Computed values

| Compound | Space group | Case | Method | Remark | Result | experiment |
|---|---|---|---|---|---|---|
| triclinic C14H14N4O6 | P-1, no. 2 | external pressure of 1.5 GPa | evGW@r2SCAN | - | computed minimum direct band gap 5.351 eV | - |
| orthorhombic Al6Zn6ScY2 | Fmmm, no. 69 | - | PET-OMat-S (machine-learned potential) | - | ΔHf -0.36 eV per atom | - |
| trigonal Bi4Mg5Sr | P-3m1, no. 164 | - | HSE06 hybrid DFT | doubtful: it includes the strain energy of another functional's geometry | ΔHf -0.52 eV per atom | - |
| triclinic C7H6ClN3O4S2 | P1, no. 1 | - | HSE06+D3 | - | average volume per atom 11.4 Å³ per atom | volume = 11.34 Å³/atom (130 K, diffraction) |
| rhombohedral Zr5N4 | R-3m, no. 166 | - | v2-sregTM | - | computed electronic band gap 0.00 eV | - |
| ZrSnSe4 | - | sheet, -1% biaxial strain in its plane | r2SCAN+rVV10 | - | electron work function 6.13 eV | - |
| orthorhombic Pd4TiMg | Cmmm, no. 65 | - | DFT (PBEsol) | - | average volume per atom 15.0 Å³ per atom | - |
| monoclinic Ga4PAsBiSb | Pm, no. 6 | - | PET-MAD-S 1.6+D3(BJ) (machine-learned potential) | - | average volume per atom 25.3 Å³ per atom | - |